Calculated properties

tetragonal MgGeN2 [I-42d]; DFT-HSE06; calculated minimum vertical gap between the valence and conduction bands: 3.96 eV; vs measured: MgGeN2 (Pna21): band gap = 4.28 eV (film, optical transmittance)